Calculated properties

Crystal, Symmetry, System, experiment, Functional, Remark, Result
RbKZnTe, F-43m, -, -, HSE06 hybrid DFT, -, computed smallest direct gap 2.280 eV; hole mass (harmonic mean over directions) 0.556 m_e; shear modulus (Hill average) 8.34 GPa; Young's modulus (Hill average) 20.83 GPa; elastic constant C11 21.80 GPa; elastic constant C12 9.82 GPa
CdZnO2, I-42d, -, -, HSE06 hybrid DFT, -, computed smallest direct gap 1.439 eV
Sr2Ag2ZrSe4S, Cm, -, -, BLYP, -, computed smallest direct gap 0.473 eV
NaNbO3, Pm-3m, -, "NaNbO3 (Pbcm): smallest direct gap = 4.45 eV (295 K, spectroscopic ellipsometry)", WC, -, computed smallest direct gap 2.395 eV
ZnSnS3, R-3, -, -, DFT-LDA, -, computed smallest direct gap 1.171 eV
Pb2Hg2SeTe3, P-4m2, -, -, GW (G0W0@r²SCAN), -, computed smallest direct gap 1.266 eV
Anh-B (Mg14Si5O24), -, +2% (001) biaxial strain, -, AM05, -, computed smallest direct gap 4.422 eV
alpha-SnS, Pnma, +0.8% (001) biaxial strain, "unstrained SnS (orthorhombic, Pnma): smallest direct gap = 1.3 eV (approximate)", DFT (PBEsol), doubtful: it relaxed to a cell whose proportions differ from the given one's by over 8%, computed smallest direct gap 0.698 eV
CsCl-type BaS, -, -, "BaS (NaCl type, Fm-3m): smallest direct gap = 3.94 eV (single crystal, 2 K, direct gap at X point)", r2SCAN meta-GGA, -, computed smallest direct gap 1.999 eV
LaCoO3, Imma, -, "LaCoO3 (R-3c): band gap = 0.3 eV (at an unstated temperature, by optical conductivity)", HSE06 hybrid DFT, doubtful, computed smallest direct gap 2.632 eV
CO2, Pbcn, -, -, HSE06+D3, -, computed smallest direct gap 8.348 eV
Mg3CdS4, P-43m, -, -, GW (G0W0@HSE06), -, computed smallest direct gap 4.610 eV; median energy of the optical transitions 8.746 eV
Na3Mn2BiO6, C2, +0.75% biaxial strain in the (001) plane, -, HSE06 hybrid DFT, -, computed smallest direct gap 2.429 eV; largest spin moment on one atom 3.756 μB
KSeO4, P-1, "+2.25% uniaxial strain along [100], other dimensions held", -, r2SCAN meta-GGA, -, computed smallest direct gap 4.022 eV
LaSH, P-6m2, at 9 GPa, -, HSE06 hybrid DFT, -, computed smallest direct gap 3.266 eV; hole mass (harmonic mean over directions) 0.363 m_e
Cd5HgS3Se3, P3m1, -, -, HSE06@PBE, -, computed smallest direct gap 1.183 eV
CdZn4Se3Te2, Cm, "(001)-plane biaxial strain: +1.6%, cell clamped out of plane", -, HSE06 hybrid DFT, -, "computed smallest direct gap 1.565 eV; energy relative to the unstrained cell 4.898 meV/atom; mean in-plane stress, positive in tension 1.789 GPa"
BaCaCdP2, Cmc21, -, -, HSE06 hybrid DFT, -, computed smallest direct gap 1.761 eV; hole mass (harmonic mean over directions) 0.329 m_e
Al4S4BrClI2, P1, -, -, HSE06+D3, -, computed smallest direct gap 2.828 eV
SrO, P63/mmc, -, "SrO (NaCl type, Fm-3m): smallest direct gap = 5.79 eV (single crystal, 2 K, direct gap at X point)", r²SCAN+SOC, -, computed smallest direct gap 3.657 eV
NbF5, P4/n, at 1.5 GPa, -, DD-r²SCANH, -, computed smallest direct gap 9.947 eV
C7H8N4S, P21, -3% (001) biaxial strain, -, DFT-LDA, -, computed smallest direct gap 2.620 eV
RbPbRhF6, F-43m, -, -, GW (G0W0@r²SCAN), -, computed smallest direct gap 4.260 eV
HIrS2, Pmn21, -, -, revPBE0, -, computed smallest direct gap 2.536 eV; median energy of the optical transitions 5.766 eV
scheelite-type BaWO4, I41/a, -2% (100) biaxial strain, -, HSE06 hybrid DFT, -, "computed smallest direct gap 6.313 eV; energy relative to the unstrained cell 3.811 meV/atom; mean in-plane stress, positive in tension -1.602 GPa"
Sc4SeSTe4, Pm, -, -, HSE06+D3, -, computed smallest direct gap 1.440 eV; hole mass (harmonic mean over directions) 0.278 m_e
TiSOCl6, P-1, -, -, DFT-LDA, -, computed smallest direct gap 2.364 eV
Pb4S3Se, Pmm2, -, -, HSE06 hybrid DFT, -, computed smallest direct gap 1.573 eV
HfO2, Pa-3, at the lattice parameters of PtO2, unstrained HfO2 (phase not stated): smallest direct gap = 5.9 eV, DFT (PBEsol), -, computed smallest direct gap 4.700 eV
rhombohedral S, R-3, -, -, HLE17, -, computed smallest direct gap 2.909 eV
MgIn2SiO6, R-3, at the lattice parameters of MgY2SiO6, -, HSE06 hybrid DFT, -, computed smallest direct gap 3.691 eV; hole mass (harmonic mean over directions) 2.055 m_e
C10H18, P21/c, -, -, HSE06+D3, -, computed smallest direct gap 7.540 eV